We ran r2SCAN on Cu2WO5 [C2/m] and found that its V/N is 13.4 Å³ per atom.

When V3Ga2C [P4132] is calculated with r2SCAN, the V/N is 12.0 Å³ per atom.

We ran r2SCAN+rVV10 on InSb2Se3 [P-3m1] and found that its V/N is 27.5 Å³ per atom.

When Ba3Ir2H12 [#164] is calculated with r2SCAN, the V/N is 13.6 Å³ per atom.

We ran r2SCAN on magnesium sulphide (MgS) [#160] and found that its V/N is 22.7 Å³ per atom. In the lab, MgS (Fm-3m) shows a volume of 17.61 Å³/atom (diffraction).

When Ba3Ir2O9 [#167] is calculated with r2SCAN, the V/N is 14.6 Å³ per atom.

When Al2WO6 [#162] is calculated with r2SCAN, the V/N is 9.3 Å³ per atom.

When K2NaBP2 [#12] is calculated with r2SCAN+rVV10, the V/N is 26.6 Å³ per atom. Experimentally, it has a volume of 27.16 Å³/atom (diffraction).

When AgTiF5 [Immm] is calculated with r2SCAN, the V/N is 15.8 Å³ per atom.

We ran r2SCAN on Li2CdSiO4 [#31] and found that its V/N is 10.9 Å³ per atom. Measurements on Li2CdSiO4 (Pnma) find a volume of 11.11 Å³/atom (diffraction).

We ran r2SCAN+U on Ca2NiTe4O10Cl2 [#2] and found that its V/N is 16.6 Å³ per atom.

When TlNdSe2 [R-3m] is calculated with r2SCAN+rVV10, the V/N is 30.4 Å³ per atom.

We ran r2SCAN on YMn2Ge2 [#139] and found that its V/N is 18.1 Å³ per atom.

We ran r2SCAN on SrTaO3 [#62] and found that its V/N is 13.1 Å³ per atom.

We ran r2SCAN+rVV10 on Na2Se2 [P63/mmc] and found that its V/N is 24.7 Å³ per atom.

When Mg2VO3 [P-3m1] is calculated with r2SCAN+U, the V/N is 9.5 Å³ per atom.

We ran r2SCAN on Ti2AlN [P63/mmc] and found that its V/N is 13.1 Å³ per atom.

When RbY3F10 [#225] is calculated with r2SCAN, the V/N is 13.9 Å³ per atom. In experiments on RbY3F10 (P63mc), the volume is 13.91 Å³/atom (293 K, diffraction).

When PdSnSe4 [#12] is calculated with r2SCAN+rVV10, the V/N is 23.4 Å³ per atom.

When La6WO12 [#148] is calculated with r2SCAN, the V/N is 16.0 Å³ per atom.

When ordered InSe0.25S0.75 [#31] is calculated with r2SCAN+rVV10, the V/N is 30.2 Å³ per atom.

We ran r2SCAN on Ba(OH)Cl [Pnma] and found that its V/N is 18.2 Å³ per atom.

We ran r2SCAN on BaIr(PO4)2 [#12] and found that its V/N is 13.7 Å³ per atom.

We ran r2SCAN+U on Ba2YCoO5 [#14] and found that its V/N is 16.6 Å³ per atom.

When MgMoF6 [R-3] is calculated with r2SCAN+U, the V/N is 13.3 Å³ per atom.

When LiScS2 [#166] is calculated with r2SCAN, the V/N is 17.9 Å³ per atom.

When AlWO4 [#14] is calculated with r2SCAN+U, the V/N is 10.1 Å³ per atom. In experiments on AlWO4 (C2/m), the volume is 9.78 Å³/atom (diffraction).

When Cs2Zn3S4 [#72] is calculated with r2SCAN+rVV10, the V/N is 25.1 Å³ per atom.

We ran r2SCAN+rVV10 on Pd(O2)F2 [#2] and found that its V/N is 12.2 Å³ per atom.

When Pb5ZrTi4O15 [Cmm2] is calculated with r2SCAN, the V/N is 13.4 Å³ per atom.

We ran r2SCAN+U on Sr6Ti3MoO14 [#25] and found that its V/N is 13.1 Å³ per atom.

When strontium zinc oxide (SrZnO2) [#152] is calculated with r2SCAN, the V/N is 15.2 Å³ per atom. In the lab, SrZnO2 (Pnma) shows a volume of 13.90 Å³/atom (diffraction).